Calculated properties

crystal & symmetry & system & measured & functional & remark & result \\
\hline
stishovite (SiO2) & - & - & a = 4.18, c = 2.67 Å (stishovite, 298 K), density 4.289 g/cm³ (stishovite) & PBEsol & - & a-axis lattice constant 4.194 Å; length of lattice vector c 2.683 Å; density ρ 4.228 g cm⁻³; average nearest-neighbor distance ⟨dNN⟩ 1.768 Å; closest interatomic contact involving silicon 1.768 Å \\
CdAlInSe4 & I-4 & - & - & LDA & - & enthalpy of formation -0.66 eV per atom \\
rhombohedral BaTiO3 & R3m & - & highest zone-centre phonon 522 cm⁻¹ (single crystal, Raman scattering) & PBEsol & without LO-TO splitting & highest phonon wavenumber at q = 0 (without LO–TO splitting) 512 cm-1 \\
CdGeN2 & R-3m & constrained to the ZnGeN2 lattice & - & PBE+D3(BJ) & doubtful & me* 0.61 m₀ \\
Li2O & Fm-3m & - & - & PBEsol & - & me* 0.51 m₀ \\
delta′-NbN & P6_3/mmc & - & - & PBE & - & near-Fermi-level density of states (DOS, window half-width ≈ 0.2 eV) 0.207 states/eV per atom; average vF 4.556 10⁵ m/s \\
AlB2-type YB2 & - & - & - & PBE & - & near-Fermi-level density of states (DOS, window half-width ≈ 0.2 eV) 0.322 states/eV per atom; average vF 6.071 10⁵ m/s \\
BaAu2S2 & I4/mmm & - & BaAu2S2 (I41/amd): volume 26.10 Å³/atom (293 K, diffraction) & r²SCAN & - & atomic volume 22.5 Å³ per atom \\
cubic CsSrCl3 & Pm-3m & - & - & PBEsol+D3 & - & atomic volume 34.6 Å³ per atom \\
cubic perovskite CsHgF3 & Pm-3m & - & volume 19.09 Å³/atom (diffraction) & WC & - & atomic volume 18.6 Å³ per atom \\
B3 ZnO & - & +2% biaxial strain parallel to (001) & unstrained ZnO (P63mc): longitudinal speed of sound 6.4 km/s (300 K), transverse speed of sound 2945 m/s, or 2.945 km/s (single crystal, thickness shear mode), Debye temperature 415 K; unstrained ZnO (wurtzite, P63mc): Poisson's ratio 0.35 (Voigt average from measured single-crystal stiffnesses) & PBEsol & - & Poisson's ratio from the Hill-averaged bulk and shear moduli 0.372; isotropic aggregate VP 5.822 km/s; transverse acoustic velocity vT in polycrystalline form 2.625 km/s; Debye temperature from elastic constants 386.5 K \\
KMgAs & P4/nmm & - & - & LDA & - & harmonic mean of the directional hole effective masses 0.592 m₀ \\
InB3N4 & P-43m & - & - & GFN1-xTB (tight binding) & - & me* 0.65 m₀ \\
2H-SiC & P63mc & +1.2% uniaxial strain along [0001] & unstrained SiC (2H, P63mc): band gap 3.33 eV (indirect) & PBE0@PBE & - & theoretical band-gap energy 3.74 eV \\
CuAl & P4/mmm & - & - & r²SCAN & - & resistivity–mean free path product in the basal plane 10.62 10⁻¹⁶ Ω m²; c-axis resistivity–mean free path product 7.459 10⁻¹⁶ Ω m² \\
rock-salt LaSe & - & - & - & PBEsol & - & second-order elastic constant C44 16.62 GPa; ħω_p (directional average) 5.502 eV; mean ρ0 × λ over crystal directions 11.72 10⁻¹⁶ Ω m²; Poisson's ratio from the Hill-averaged bulk and shear moduli 0.304; isotropic aggregate VP 4.328 km/s; transverse acoustic velocity vT in polycrystalline form 2.295 km/s \\
HfZr3Al2C2 & P3m1 & - & - & PET-OMat-S (machine-learned potential) & - & enthalpy of formation -0.71 eV per atom \\
Ga2PAs & R-3m & - & - & MACE-MPA-0 (machine-learned potential) & - & second-order elastic constant C44 51.85 GPa; Poisson's ratio from the Hill-averaged bulk and shear moduli 0.286; isotropic aggregate VP 4.904 km/s; transverse acoustic velocity vT in polycrystalline form 2.684 km/s; Debye temperature from elastic constants 341.2 K \\
Al3S2 & R32 & - & - & PBE & - & atomic volume 24.9 Å³ per atom \\
TlYSe2 & R-3m & - & - & HSE06@PBE & - & theoretical min. direct gap 2.542 eV \\
B2 ZrRu & - & +3% biaxial strain parallel to (001) & unstrained ZrRu (Pm-3m): volume 17.21 Å³/atom (diffraction) & PBEsol & - & atomic volume 17.6 Å³ per atom \\
PbCdSe2 & R-3m & - & - & PET-OMat-S (machine-learned potential) & - & atomic volume 26.8 Å³ per atom \\
NiAl2 & P-3m1 & - & - & MACE-MPA-0 (machine-learned potential) & without LO-TO splitting & highest phonon wavenumber at q = 0 (without LO–TO splitting) 305 cm-1 \\
HfSiC2 & P3m1 & -0.8% uniaxial strain along [1-100] & - & PBE & - & atomic volume 13.3 Å³ per atom \\
NbMoSiC & P-6m2 & - & - & PBE & - & near-Fermi-level density of states (DOS, window half-width ≈ 0.2 eV) 0.464 states/eV per atom \\
T2-MgAl2C2 & P-3m1 & +0.8% biaxial strain parallel to (11-20) & - & PBEsol & - & ε⊥ (normal to the (11-20) plane) -0.323 % \\
Mo3W & Fm-3m & - & - & PBEsol & - & density ρ 12.68 g cm⁻³; average nearest-neighbor distance ⟨dNN⟩ 2.717 Å; a-axis lattice constant 6.276 Å; average distance from Mo to its 8 nearest neighbors 2.717 Å; average distance from W to its 8 nearest neighbors 2.717 Å \\
InAlP2 & P3m1 & +1.6% biaxial strain parallel to (0001) & - & GLLB-SC & - & me* 0.23 m₀ \\
KZnSb & P6_3/mmc & - & - & PBEsol & - & Hill-averaged shear modulus GH 19.68 GPa; aggregate Young's modulus Y (VRH) 47.85 GPa; second-order elastic constant C11 89.43 GPa; second-order elastic constant C12 27.64 GPa; second-order elastic constant C13 7.90 GPa \\
chalcopyrite AgGaTe2 & - & - & volume 29.51 Å³/atom (diffraction) & PBEsol & - & atomic volume 29.8 Å³ per atom \\
GaAlP2 & P-4m2 & - & - & PET-OMat-S (machine-learned potential) & - & atomic volume 20.9 Å³ per atom \\
Al4As3P & P-43m & - & - & PBEsol & - & atomic volume 22.3 Å³ per atom \\